Calculated properties

cubic Nb₃Sb (space group Pm3̄n), -2% uniaxial strain along [001] by PET-OMat-S (machine-learned potential) → volume 19 Å³/atom; vs experiment: unstrained Nb3Sb (Pm-3n): volume = 18.24 Å³/atom (diffraction)
tetragonal Rb₂MoOCl₅ (space group I4mm) by hybrid DFT (HSE06) → volume 29 Å³/atom
rhombohedral HfTa₂VC₃ (space group R3m) by PET-OMat-S (machine-learned potential) → volume 12 Å³/atom
orthorhombic UPb₂ (space group Cmmm) by PET-OMat-S (machine-learned potential) → volume 28 Å³/atom
orthorhombic Zr₄Co (space group Ibam) by DFT-PBEsol → volume 20 Å³/atom
cubic ordered CdTe₀.₇₅S₀.₂₅ (space group Pm3̄m) by DFT-PBEsol → volume 25 Å³/atom
monoclinic Ba₃Bi₂P₄ (space group C2/c) by DFT-PBEsol → volume 31 Å³/atom
tetragonal CuPS₃ (space group P4₂/mnm), at 2 GPa by SevenNet-l3i5 (machine-learned potential) → volume 20 Å³/atom
orthorhombic BaPdSn₂ (space group Cmcm) by hybrid DFT (HSE06) → volume 28 Å³/atom
Pd6Mn5Fe (space group C2/m) by MACE-MPA-0 (machine-learned potential) (remark: not the ground state) → volume 15 Å³/atom
Sc4Au3Cu (space group P4/mmm), -0.75% biaxial strain in the (001) plane by DFT-PBEsol → volume 18 Å³/atom
tetragonal La₂ZrScGa₄ (space group P4/mmm) by DFT (r2SCAN) → volume 22 Å³/atom
Ga2SiGeO6 (space group P31m), at 12 GPa by DFT (r2SCAN) → volume 11 Å³/atom
Nb2Co2In (space group P4/mbm), +1.5% uniaxial strain along [100] by SevenNet-0 (machine-learned potential) → volume 16 Å³/atom
VCr7 (space group I4/mmm), at 4 GPa by DFT (r2SCAN) → volume 11 Å³/atom
orthorhombic SnPb₂TeO₄Br₂ (space group Amm2), +2.4% biaxial strain in the (100) plane by hybrid DFT (HSE06) → volume 21 Å³/atom